DFT results

Within r²SCAN, Hf2Ni (space group I4/mcm, tetragonal) is found to have a calculated energy band gap of 0.00 eV. Experimentally, it has a band gap of 0 eV (C16, a metal, no gap).
GeLiO4Rh (space group Imma, orthorhombic) was studied in HSE, where its calculated energy band gap equals 3.68 eV.
Within TASK, GaS (space group R-3m, rhombohedral) is found to have a calculated energy band gap of 2.93 eV. Measurements on GaS (3-layer polytype, R-3m) find a band gap of 2.55 eV (film, room-temperature photoluminescence).
Within HSE, BeGeP2 (space group Pna21, orthorhombic) is found to have a calculated energy band gap of 1.47 eV.
Within DD-r2SCANH with spin-orbit coupling, 1T-Se2Sn (space group P-3m1, trigonal) is found to have a calculated energy band gap of 1.35 eV. When it is measured, the band gap is 1.03 eV.
tetragonal O2Zr was studied in DD-r2SCANH with spin-orbit coupling, where its calculated energy band gap equals 6.39 eV. Measurements on it find a band gap of 5.8 eV (tetragonal).
Within r2SCAN+rVV10, O2SnZn (space group Cmc21, orthorhombic) is found to have a calculated energy band gap of 1.86 eV.
Within r²SCAN, Hf3Ir8Mg4Sc (space group Pm-3m, cubic) is found to have a calculated energy band gap of 0.00 eV.
Within HSE, AsCaCo6Hf6PtSb7Ti (space group R3m, rhombohedral) is found to have a calculated energy band gap of 0.42 eV.
N2SnZn (space group P-4m2, tetragonal) was studied in HSE, where its calculated energy band gap equals 1.10 eV.
Within HSE, CdHfN2 (space group I-42d) is found to have a calculated energy band gap of 2.49 eV.
Ge2I2Te (space group R-3m, rhombohedral) was studied in HSE, where its calculated energy band gap equals 1.67 eV.
Within r²SCAN, N2NbZr (space group R-3m, rhombohedral) is found to have a calculated energy band gap of 0.00 eV.
Within HSE, S3Sc2 (space group C2/m, monoclinic) is found to have a calculated energy band gap of 1.71 eV. As measured, S3Sc2 (Fddd) has a band gap of 2.8 eV.
Cr2O3 (space group R-3c, rhombohedral) was studied in r²SCAN, where its calculated energy band gap equals 2.58 eV. Experimentally, it has a band gap of 3.3 eV (mostly optical).
Within HSE, half-Heusler NiSbY is found to have a calculated energy band gap of 0.44 eV.
Au3GdO6 (space group P-3, trigonal) was studied in HSE, where its calculated energy band gap equals 3.27 eV.
Within DD-r2SCANH, Al5BeC2N3 (space group R3m, rhombohedral) is found to have a calculated energy band gap of 3.51 eV.
Within r2SCAN+rVV10, PoS2Sc2 (space group Immm, orthorhombic) is found to have a calculated energy band gap of 0.64 eV.
S (space group R-3, rhombohedral) was studied in optB86b-vdW, where its calculated energy band gap equals 1.81 eV. When S (Fddd) is measured, the band gap is 2.6 eV (300 K).
HfNb3C4 (space group P-3m1) was studied in r²SCAN, where its calculated energy band gap equals 0.00 eV.
Al9Sb7Te3 (space group Cm) (no spin) was studied in r2SCAN+rVV10, where its calculated energy band gap equals 0.23 eV.
Within HSE, Cu2SiTe3 (space group Cc) is found to have a calculated energy band gap of 0.88 eV.
Within HSE, Cu2RbTe4V (space group Ama2, orthorhombic) is found to have a calculated energy band gap of 1.19 eV.